Sc10Ga3Sb3 (P-62m), neutral native Sb interstitial (Sb_i), calculated in a cell of 32 atoms
functional: r2SCAN+SOC
average DOS within approximately ±0.4 eV of the Fermi level: 0.762 states/eV per atom

Ga3Al2N2Sb3(010) (Cm), 3.8 Å slab
functional: r2SCAN
⟨d_NN⟩: 2.163 angstrom
film thickness measured between the outermost atomic centers: 3.885 angstrom
shortest nearest-neighbor distance: 1.847 angstrom

ThCr2Si2-type RbCo2Se2 (I4/mmm), (100) surface, 7.6 Å film
functional: PBEsol
average DOS within approximately ±0.2 eV of the Fermi level: 0.826 states/eV per atom
maximum local spin moment: 0.000 μ_B
spin polarization near E_F: -66.42 %

Ta5Pd (P4/mmm)
functional: mTASK
average DOS within approximately ±0.4 eV of the Fermi level: 0.842 states/eV per atom

K2AuBr4 (P4/mmm), neutral vacant Br site (Va_Br), calculated in a cell of 28 atoms
functional: r2SCAN
average DOS within approximately ±0.4 eV of the Fermi level: 0.266 states/eV per atom

Al3AsSb2(100) (I-4m2), 8.5 Å slab
functional: HSE06
calculated electronic band gap: 1.3 eV

Ba4Rh2AuZn(11-20) (P-6m2), 4.5 Å slab
functional: r2SCAN
average DOS within approximately ±0.2 eV of the Fermi level: 0.925 states/eV per atom

Ba2Au4Ga3Sb (C222), Ca substituting for Ba (Ca_Ba), 1 in every 6 substituted
functional: vdW-DF-cx
average DOS within approximately ±0.4 eV of the Fermi level: 0.463 states/eV per atom

Zr2InN (P63/mmc), Bi substituting for In, 1 in 8
functional: r2SCAN+SOC
average DOS within approximately ±0.4 eV of the Fermi level: 0.406 states/eV per atom

Ti2NbRu6Al3 (P-3m1), Mn substituting for Nb, 1 in 4
functional: PBEsol
substitution energy E_sub: 1.0 eV

Sc3FeC4(010) (Immm), 4.3 Å slab
functional: HSE06
work function Φ: 3.5 eV

MoPt2 (Immm)
functional: PET-OMat-S (machine-learned potential)
mean atomic volume: 15 Å³/atom
lab value: volume = 15.06 Å³/atom (diffraction)

copper niobate (P-1), Fe substituting for Cu (Fe_Cu), 1 in every 4 substituted
functional: HISS
remark: not the ground state; doubtful
calculated largest gap near E_F: 2.919 eV
lab value: CuNb2O6 (phase not stated): band gap = 1.9 eV (powder, p-type, solution combustion synthesis, calcined at 600 C)

SrZn3Ga (I4mm), neutral vacant Zn site (Va_Zn) (4-fold site), 25-atom supercell, elemental reference states
functional: PET-OMat-S (machine-learned potential)
defect formation energy: 0.7 eV

Ti2Pt2In, (100) film, about 7 Å thick (on the ordered crystal's own axes), with Cu for the outermost Pt
functional: HSEsol
net magnetization: 0.2 μ_B/atom

Pt3Se4 (I4_1/amd), Sb substituting for Pt (Sb_Pt) (6-fold site), 1 in every 12 substituted
functional: TM
remark: doubtful: it includes the strain energy of another functional's geometry
substitution energy E_sub: 0.8 eV